Computed values

r2SCAN run on K2SeI4 (space group I4/mmm, #139), +1.12% shear strain between [001] and [110] finished: energy relative to the unstrained cell = 0.062 meV/atom, shear stress = 0.041 GPa
PET-OMat-S (machine-learned potential) run on MnFeZnAl3 (space group I4/mmm), on the lattice of MnFeAgAl3 finished: lowest optical phonon at the zone centre (negative if imaginary) = 69.21 cm⁻¹
HSEsol run on ω-Nb (space group P6/mmm, #191) (remark: without LO-TO splitting) finished: top optical phonon = 208 cm⁻¹
HSE06 run on VWZrN2 (space group Cc, #9) finished: density of states within about 0.2 eV of the Fermi level = 0.348 states/eV per atom
HSE06 run on Al4Pd2Cu (space group Cmmm, #65) (remark: doubtful: it includes the strain energy of another functional's geometry) finished: energy of formation = -0.68 eV per atom
PBEsol run on BiSc2Sb5S12 (space group P1, #1) finished: static permittivity = 31.1
PBEsol run on RbCN (space group Pmmn, #59) finished: bulk modulus = 15 GPa
r2SCAN run on Sc3S2 (space group R-3m, #166), +1.2% uniaxial strain along [0001] finished: resistivity at 300 K = 88.5 μΩ cm
mBEEF run on RhMgKH6 (space group F-43m, #216) finished: calculated band gap = 3.87 eV
r2SCAN run on β-TaNO, +1.6% biaxial strain in the (010) plane (remark: without LO-TO splitting) finished: top optical phonon = 837 cm⁻¹ [measured: unstrained TaNO (P21/c): highest zone-centre phonon 835 cm⁻¹ (powder, Raman at ambient conditions)]
LDA run on V2S5 (space group P21/m, #11) finished: volume = 18.7 Å³ per atom
SevenNet-0 (machine-learned potential) run on Zn3Au2Ni (space group P4/mmm, #123) (remark: doubtful: it relaxed to a cell whose proportions differ from the given one's by over 8%) finished: shear modulus (Hill average) = 6.19 GPa, Young's modulus (Hill average) = 18.25 GPa, elastic constant C11 = 127.9 GPa, elastic constant C12 = 116.7 GPa, elastic constant C13 = 118.1 GPa, elastic constant C33 = 130.5 GPa
SG4 run on Al2PtRu (space group P4/mmm, #123) finished: calculated band gap = 0.00 eV
r2SCAN+D3(BJ) run on Zr2S3Se (space group C2/m, #12) finished: lattice constant a = 16.02 Å, lattice constant b = 3.705 Å, lattice constant c = 12.40 Å, density = 4.110 g/cm³, mean distance to the nearest neighbour = 2.571 Å, β of the conventional cell = 128.3 °
AM05 run on LaGe5 (space group Immm, #71) finished: calculated band gap = 0.00 eV [measured: band gap 0 eV (a metal, no gap)]
r2SCAN run on CaBaSe2 (space group R-3m) finished: lowest optical phonon at the zone centre (negative if imaginary) = 94.47 cm⁻¹, mean lattice thermal conductivity at 300 K = 4.447 W/(m K), lattice thermal conductivity across the c axis at 300 K = 4.474 W/(m K), lattice thermal conductivity along the c axis at 300 K = 4.391 W/(m K), mean lattice thermal conductivity at 300 K with a single isotope of each element = 4.591 W/(m K)
HSE06 run on Al3Ti6CN2 (space group C2/m, #12) finished: calculated band gap = 0.00 eV
PBEsol run on SnBaTe2 (space group R-3m, #166) finished: shear modulus (Hill average) = 20.11 GPa, Young's modulus (Hill average) = 51.32 GPa, elastic constant C11 = 61.55 GPa, elastic constant C12 = 17.57 GPa, elastic constant C13 = 32.26 GPa
PBEsol run on AlLaSi (space group P-6m2, #187), on the lattice of LaAlGe finished: density of states within about 0.2 eV of the Fermi level = 0.208 states/eV per atom
GFN1-xTB (tight binding) run on SnGeSi4 (space group I-4m2), -2.25% biaxial strain in the (001) plane finished: volume = 23.3 Å³ per atom
HSE06 run on Zn2C3 (space group C2/m) (remark: without LO-TO splitting) finished: top optical phonon = 1773 cm⁻¹
PET-OMat-S (machine-learned potential) run on MgSn4Se5 (space group R-3m) finished: elastic constant C44 = 35.91 GPa, Poisson's ratio (Hill average) = 0.298, longitudinal speed of sound in a polycrystal = 3.776 km/s, transverse speed of sound in a polycrystal = 2.025 km/s, elastic Debye temperature = 225.8 K
r2SCAN run on Cu6PtIrRh4 (space group Cm, #8) finished: mean distance from Pt to its 12 nearest neighbours = 2.656 Å, mean distance from Ir to its 12 nearest neighbours = 2.644 Å
LDA run on Ni2AgGa2 (space group P-3m1) finished: energy of formation = -0.18 eV per atom